When GaAl2PAs2 (I-4m2) (uniaxial strain ∥ [001]: -2%) is calculated with vdW-DF3-opt1, the energy relative to the unstrained cell is 2.080 meV/atom and the uniaxial stress, positive in tension is -1.472 GPa.

We ran GGA-PBEsol on TiTa2Nb3C3 (R3) and found that its volume is 14 Å³/atom.

We ran MS1 on ordered ZrBr2.5Cl0.5 (Amm2) (remark: doubtful: it includes the strain energy of another functional's geometry) and found that its formation energy is -1.6 eV/atom.

We ran GGA-PBEsol on HfMn3P2 (I4mm) and found that its bulk modulus is 180 GPa.

We ran r2SCAN meta-GGA on ZnCd5S4Se2 (Cm) and found that its volume is 25 Å³/atom.

When YLuV2O8 (I-4) is calculated with HSE06 hybrid DFT, the calculated smallest direct gap is 4.429 eV, the hole mass (harmonic mean over directions) is 2.239 m_e, the shear modulus (Hill average) is 66.29 GPa, the Young's modulus (Hill average) is 174.3 GPa, the elastic constant C11 is 266.2 GPa and the elastic constant C12 is 127.3 GPa.

When LiHS (Ama2) is calculated with PBE0, the volume is 16 Å³/atom. Measurements on LiHS (Ama2) find a volume of 15.90 Å³/atom (diffraction).

When Sc3SiO (Pm-3m) is calculated with HSE06 hybrid DFT, the calculated band gap is 0.0 eV.

We ran DD-PBE0 on Ba2RuH6 (Fm-3m) and found that its calculated band gap is 3.9 eV.

When K2H2Se (C2/c) is calculated with PBEsol+SOC, the calculated band gap is 3.5 eV.

When Mg4Pd2GaAl (P-6m2) is calculated with GGA-PBEsol, the bulk modulus is 81 GPa.

We ran HSEsol on Ru4Zn3NiP4 (P-43m) and found that its lowest optical phonon at the zone centre (negative if imaginary) is 81.26 cm⁻¹.

When AlO (I4/mmm) is calculated with MS2, the calculated smallest direct gap is 3.596 eV.

We ran r²SCAN+rVV10 on TaMn2S6 (C2/m) and found that its net magnetic moment is 0.6 μB/atom.

We ran GGA-PBEsol on Co2NiSi3P6 (C2) and found that its density of states within about 0.4 eV of the Fermi level is 0.472 states/eV per atom, its shear modulus (Hill average) is 36.09 GPa, its Young's modulus (Hill average) is 98.43 GPa, its highest zone-centre vibration of the computed cell is 520.3 cm⁻¹, its energy of mixing from NiSiP2 and CoSiP2 in the P-4m2 structure is 2.305 meV/atom and its Poisson's ratio (Hill average) is 0.364.

We ran GGA-PBEsol on AlNi (R-3m) and found that its volume is 12 Å³/atom. When AlNi (Pm-3m) is measured, the volume is 11.96 Å³/atom (diffraction).

When Ta2Ti2Ir3Rh (Fmmm) is calculated with GGA-PBEsol, the formation energy is -0.7 eV/atom.

When ScBi2AsSe4Te2 (Cm) is calculated with rVV10, the volume is 29 Å³/atom.

We ran r²SCAN+rVV10 on In5GaP4Sb2 (C222) and found that its volume is 27 Å³/atom.

When IrCoZnGa (F-43m) is calculated with r2SCAN meta-GGA, the calculated band gap is 0.0 eV.

When YNiZnSi2 (I-4m2) is calculated with LAK, the formation energy is -0.6 eV/atom.

We ran r2SCAN meta-GGA on ordered Zn0.25Cd0.75Se0.25Te0.75 (Pmm2) and found that its formation energy is -0.6 eV/atom.

We ran r2SCAN meta-GGA on VNiPt2 (P4/mmm) and found that its volume is 14 Å³/atom.

When Sb3AsNb4O16 (P1) is calculated with r²SCAN50+SOC (remark: doubtful: the cell isn't fully relaxed), the volume is 14 Å³/atom.

We ran LAK on ordered LaSn0.75Ge0.25 (Cm) (remark: doubtful: it includes the strain energy of another functional's geometry) and found that its energy of mixing from LaSn and LaGe in the Cmcm structure is 20.80 meV/atom.

When GaBr2I (P-1) (external pressure of 2 GPa) is calculated with r²SCAN+rVV10, the calculated band gap is 2.8 eV.

When KCO3 (R-3c) is calculated with SevenNet-0 (machine-learned potential), the lowest optical phonon at the zone centre (negative if imaginary) is 38.09 cm⁻¹.

When Fr4ZnAs2 (R-3m) is calculated with r2SCAN meta-GGA, the volume is 48 Å³/atom.

When Ca5As5P3 (Cm) is calculated with GGA-PBEsol, the hole mass (harmonic mean over directions) is 0.506 m_e, the shear modulus (Hill average) is 34.71 GPa, the Young's modulus (Hill average) is 84.73 GPa, the highest zone-centre vibration of the computed cell is 451.3 cm⁻¹, the energy of mixing from Ca5P8 and Ca5As8 in the C2/m structure is -15.78 meV/atom and the Poisson's ratio (Hill average) is 0.221.

When ordered Ga0.75Al0.25P0.75As0.25 (Cm) is calculated with DFT-LDA, the volume is 20 Å³/atom.

We ran GGA-PBEsol on FeCoNi (I4mm) and found that its net magnetic moment is 1.6 μB/atom. When Fe0.333Co0.333Ni0.333 (alloy, Fm-3m) is measured, the saturation moment per atom is 1.702 μB (5 K, SQUID magnetometry).

We ran GGA-PBEsol on As2SiO5 (Cmc2_1) and found that its formation energy is -1.8 eV/atom.